Simulation summary

We ran PBEsol ΔSCF, scaled to measurement on Sr3Ba3Li8Si4N12 (#3) and found that its estimated lowest 4f→5d absorption energy of Ce³⁺ is 2.27 eV.

We ran r2SCAN+U on a (10-1)-oriented surface of Al2NiBe2GeO8 (#11) and found that its surface energy γ is 1.92 J/m2.

When Gd2Si2O7 (C2/m) is calculated with r2SCANh, the enthalpy of formation is -3.46 eV atom⁻¹.

When rutile-type silicon dioxide is calculated with DD-r2SCANH, the calculated E_gap is 9.67 eV. As measured, SiO2 (P42/mnm) has an optical gap of 8.75 eV (single crystal, 290 K, optical absorption threshold).

When Bi2Ti2N (#166) is calculated with r2SCAN+rVV10, the magnetic moment is 0.00 μ_B/atom.

When a (131)-oriented surface of RhAcSi3 (#65) is calculated with r²SCAN, the surface energy γ is 0.96 J/m2.

We ran HSE on TiTl4S4 (#11) and found that its calculated E_gap is 2.12 eV.

When Cu2MgSnSe4 (I-42m) is calculated with r2SCAN+rVV10, the cell volume per atom is 23.7 Å3/atom.

We ran r²SCAN on a (11-2)-oriented surface of W2LaBaON5 (#8) and found that its surface energy γ is 1.19 J/m2.

We ran GGA-PBEsol on Hf9ZrInGa3C6Sb (P3m1) and found that its magnetic moment is 0.00 μ_B/atom.

When a (21-31)-oriented surface of CaBa3NaB3N6 (#166) is calculated with r²SCAN (remark: may be polar), the surface energy γ is 1.10 J/m2.

When Zr6Sc2Mg2C3N7 (#164) is calculated with r²SCAN, the K0 is 200 GPa.

When SrZnSi (I41md) is calculated with r²SCAN, the K0 is 56 GPa.

When AgCa3Si3 (#12) is calculated with r²SCAN, the K0 is 60 GPa.

When bismuth trioxide (#114) is calculated with r2SCANh, the enthalpy of formation is -1.24 eV atom⁻¹. In experiments on Bi2O3 (P21/c), the formation enthalpy is -578 kJ/mol (298 K).

We ran HSE on Na7O4H (#160) and found that its calculated smallest valence-to-conduction band separation at the same k-point is 3.17 eV.